Simulation summary

Formula, Space group, Case, Theory, Remark, Result, lab value
MoSeTe, P-6m2, +4.5% shear strain between [11-20] and [0001], r2SCAN+rVV10, without LO-TO splitting, maximum zone-center phonon frequency (no LO-TO splitting) 341 cm^-1, -
rock-salt aluminium arsenide, -, -, PW91, -, bulk elastic modulus 82 GPa, "AlAs (zincblende, F-43m): bulk modulus = 77 GPa"
Mg7Ti, P-6m2, -0.75% biaxial strain in the (0001) plane, PBE, -, D(E) averaged from about 0.2 eV below to about 0.2 eV above E_F 0.657 states/eV per atom; spin polarization near the Fermi level 8.39 %; maximum spin magnetic moment on a single atom 1.019 Bohr magnetons; E_strain 0.905 meV/atom; average in-plane stress (tensile positive) -0.768 GPa, -
rhombohedral GaScAl2O6 (gallium scandium aluminum oxide), R3, -, PBEsol, -, hole effective mass (harmonic mean over directions) 1.661 m₀, -
alpha-alane (aluminum trihydride), -, -2.25% (10-10) biaxial strain, GW (G0W0 from PBE), -, calculated E_g (direct) 5.058 eV, "unstrained AlH3 (R-3c): optical gap = 3.72 eV (powder, UV-vis diffuse reflectance absorption edge)"
orthorhombic B2Al2N3P, Pmm2, -, MS2, -, D(E) averaged from about 0.2 eV below to about 0.2 eV above E_F 0.163 states/eV per atom, -
monoclinic WMo2S6 (tungsten molybdenum sulfide), Cm, +1.5% (001) biaxial strain, GFN1-xTB (tight binding), -, calculated electronic band gap 0.97 eV, -
gamma-titanium monohydride, P4_2/mmc, +2.4% (001) biaxial strain, MACE-MPA-0 (machine-learned potential), -, E_strain 3.192 meV/atom; average in-plane stress (tensile positive) 2.062 GPa, -
monoclinic Cr3Se4, -, -, MS2, -, D(E) averaged from about 0.2 eV below to about 0.2 eV above E_F 0.262 states/eV per atom; spin polarization near the Fermi level 71.03 %; maximum spin magnetic moment on a single atom 3.475 Bohr magnetons, "ordered moment = 4 μB (for Cr, 4.2 K, Cr I site)"
tetragonal LaTaO4 (lanthanum orthotantalate), P-4m2, -, SevenNet-l3i5 (machine-learned potential), without LO-TO splitting, maximum zone-center phonon frequency (no LO-TO splitting) 631 cm^-1, "LaTaO4 (P21/c): highest zone-centre phonon = 832 cm⁻¹ (polycrystal, 97.5% dense, infrared reflectivity fit)"
orthorhombic Ba2ZrTiO6 (barium zirconium titanium oxide), Amm2, -, HSE06, -, calculated E_g (direct) 4.627 eV, -
tetragonal SrLa2Cr2O7 (strontium lanthanum chromium oxide), I4/mmm, -, PBE+U, -, volume per atom 13.2 A^3/atom, -